AlN in the flat-layer P6_3/mmc-type hexagonal structure (planarity imposed), 33.3% of cation sites occupied by Sc, clamped to the wurtzite phase's (0001) plane at 0% biaxial strain, one quasi-random Al32Sc16N48 cell by DFT (PBEsol) (remark: not checked against measurements) => lattice constant a 3.268 Å, lattice constant c 4.458 Å
MnP-type palladium monogermanide [Pnma], axes b < a < c by DFT (r2SCAN) => lattice constant a 5.768 Å, lattice constant b 3.562 Å, lattice constant c 6.280 Å [measured: a = 5.782, b = 3.481, c = 6.259 Å (diffraction, on the paper's own axes)]
La-doped zinc-blende Ga0.75Sc0.25N (16.7% of cations replaced), stress-free, one quasi-random Ga28Sc12La8N48 cell by r2SCAN+rVV10 (remark: not checked against measurements) => lattice constant a 4.745 Å
AlN (wurtzite), La content 4.17% of cation sites, stress-free, one quasi-random Al46La2N48 cell by DFT (LDA) (remark: not checked against measurements) => lattice constant a 3.122 Å, lattice constant c 4.998 Å
Zn-Ti co-doped wurtzite GaN with 16.7% Zn and 16.7% Ti on the cation sites, stress-free, one quasi-random Ga32Zn8Ti8N48 cell by DFT (PBEsol) (remark: not checked against measurements) => lattice constant a 3.211 Å, lattice constant c 5.187 Å
HfO2 (hafnium oxide) [P21/c], baddeleyite structure, axes a < b < c, β = 100° by DFT (PBEsol) => lattice constant a 5.096 Å, lattice constant b 5.178 Å, lattice constant c 5.265 Å, cell angle β 99.64 degrees
polar orthorhombic (Pca21) ZrO2 with Tm on 12.5% of the cation sites and compensating vacancies on 3.12% of the O sites, stress-free, one quasi-random Zr28Tm4O62 cell by r2SCAN+rVV10 (remark: not checked against measurements) => lattice constant a 5.253 Å, lattice constant b 5.106 Å, lattice constant c 5.129 Å
polar orthorhombic (Pca21) HfO2 with N on 3.12% of the anion sites and compensating vacancies on 1.56% of the O sites, (111) film at -2% biaxial strain, Hf32O61N2 cell by DFT (r2SCAN) (remark: not checked against measurements) => lattice constant a 5.205 Å, lattice constant b 4.996 Å, lattice constant c 5.048 Å
La2PBr2 [P-3m1] by DFT (r2SCAN) (remark: without dispersion, so weakly bound layers or chains may lie too far apart) => lattice constant a 4.274 Å, lattice constant c 10.350 Å
GaN in the flat-layer P6_3/mmc-type hexagonal structure (planarity imposed), 8.33% of cation sites occupied by Lu, stress-free, one quasi-random Ga44Lu4N48 cell by DFT (LDA) (remark: not checked against measurements) => lattice constant a 3.332 Å, lattice constant c 4.644 Å
GaN in the flat-layer P6_3/mmc-type hexagonal structure (planarity imposed), 50% of cation sites occupied by Sc, clamped to the wurtzite phase's (0001) plane at +1% biaxial strain, one quasi-random Ga24Sc24N48 cell by DFT (r2SCAN) (remark: not checked against measurements) => lattice constant a 3.417 Å, lattice constant c 4.678 Å
barium-doped ZrO2 in the polar Pca2_1 phase, Ba on 3.12% of cation sites with compensating V_O on 1.56% of O sites, (001) film at -2% biaxial strain, one quasi-random Zr31BaO63 cell by DFT (LDA) (remark: not checked against measurements) => lattice constant a 5.127 Å, lattice constant b 4.917 Å, lattice constant c 5.129 Å
Li-Sc co-doped wurtzite ZnO with 8.33% Li and 8.33% Sc on the cation sites, stress-free, one quasi-random Zn40Li4Sc4O48 cell by DFT (LDA) (remark: not checked against measurements) => lattice constant a 3.214 Å, lattice constant c 5.094 Å
layered hexagonal (held flat) Al0.83Sc0.17N with Gd on 8.33% of the cation sites, stress-free, one quasi-random Al36Sc8Gd4N48 cell by r2SCAN+rVV10 (remark: not checked against measurements) => lattice constant a 3.420 Å, lattice constant c 4.338 Å
GaN (wurtzite), B content 12.5% of cation sites, stress-free, one quasi-random Ga42B6N48 cell by DFT (PBEsol) (remark: not checked against measurements) => lattice constant a 3.103 Å, lattice constant c 5.065 Å
Cu (copper) [Fm-3m] by DFT (PBEsol) => lattice constant a 3.563 Å [measured: a = 3.62 Å (293 K)]